DFT results

NiCuAl3 in No. 164, (11-20) slab, 8.1 Å thick layer by r²SCAN => specific surface energy 1.52 J m⁻²
Sn3SSeTe in No. 156, (11-20) slab, 4.2 Å thick layer by r²SCAN => ionization potential (IP) 4.94 eV
Sr2ZrTiO6 in No. 87, (100) slab, 5.7 Å thick layer by GGA-PBE => theoretical direct band gap 3.548 eV
MgSiO3 in R3c, (11-20) surface, 7.3 Å film by GGA-PBEsol => specific surface energy 1.28 J m⁻²
B3 BeS, (110) slab, 5.2 Å thick layer by GGA-PBEsol (remark: doubtful: it includes the strain energy of another functional's geometry) => specific surface energy 0.81 J m⁻²
TiCoCuAl in No. 99, (110) slab, 7.9 Å thick layer by GGA-PBEsol => DOS within ~0.2 eV of EF 0.733 states/eV per atom
Mo2S3Se in No. 164 by PBE+D3(BJ) => theoretical widest DOS gap near the Fermi level EF 0.579 eV, theoretical energy gap between occupied and unoccupied states 0.579 eV; vs experimental value: Mo2S3Se (alloy, P63/mmc): optical gap = 1.79 eV (1 layer, photoluminescence)
Mg2BeB2O6 in Pnn2 by GGA-PBEsol => electron effective mass 0.48 m_0
HfZr2TiSi4 in No. 6, neutral vacant Hf site (VHf), periodic cell with 32 atoms by GGA-PBEsol => DOS within ~0.4 eV of EF 0.417 states/eV per atom
InGa3Se2S2 in P3m1, Sb substituting for Se (site 1 of 2), 1 in 8 by PBE+D3(BJ) (remark: doubtful) => total spin magnetic moment of the cell 0.330 μ_B, max. atomic spin moment ms 0.027 μ_B
GeSnO4 in No. 65, (010) slab, 13.3 Å thick layer by GGA-PBE => ionization potential (IP) 7.43 eV
Si2GeSn in No. 156, Bi substituting for Sn (BiSn), 25% Bi doping by LDA => DOS within ~0.4 eV of EF 0.204 states/eV per atom
Mg2SnZn3S3Se3 in No. 157 by LDA => theoretical direct band gap 1.078 eV
1T-HfSe2 in P-3m1, sheet, 3 layers by LDA => electron affinity (EA) 5.35 eV
CuScAsCl in No. 160, freestanding sheet, N = 3 layers by r²SCAN (remark: doubtful) => electron work function 3.62 eV
MnFe in No. 221, (110) slab, 3.9 Å thick layer by LDA (remark: doubtful) => DOS within ~0.2 eV of EF 1.546 states/eV per atom, spin polarization around the Fermi energy 39.88 %, max. atomic spin moment ms 2.521 μ_B
Hf2SnSiO8 in No. 119 by MACE-MPA-0 (machine-learned potential) => Hill-averaged shear modulus GH 52.58 GPa, Young's modulus (Voigt–Reuss–Hill average) 144.9 GPa, highest Gamma-point phonon wavenumber of the calculated cell 918.2 cm⁻¹, formation energy referenced to the I41/amd phases of HfSiO4 and HfSnO4 23.45 meV per atom, Poisson's ratio (Hill) 0.378, aggregate compressional wave velocity VP 6.141 km s⁻¹
ZrRuP in Pnma, (001) surface, 7.3 Å film by GGA-PBEsol => DOS within ~0.2 eV of EF 0.891 states/eV per atom
Sn3STe2 in No. 164, (10-10) slab, 11.2 Å thick layer by r²SCAN (remark: doubtful: it includes the strain energy of another functional's geometry) => specific surface energy 0.27 J m⁻²
NiCuZn2 in No. 47, (110) slab, 10.4 Å thick layer by r²SCAN => theoretical Eg 0.00 eV
EuGe2-type CaSi2 by GGA-PBEsol => DOS within ~0.4 eV of EF 0.208 states/eV per atom
AlSc4N5 in No. 166, neutral vacant Al site (VAl), periodic cell with 40 atoms by r²SCAN => average outward displacement of the defect's nearest neighbors 0.118 Å, maximum host-atom displacement 0.123 Å
Nb5SbO6 in No. 139 by GGA-PBEsol => formation energy per atom -1.81 eV atom⁻¹
TiNbP2 in No. 44, (100) slab, 8.3 Å thick layer by GGA-PBEsol => DOS within ~0.2 eV of EF 0.928 states/eV per atom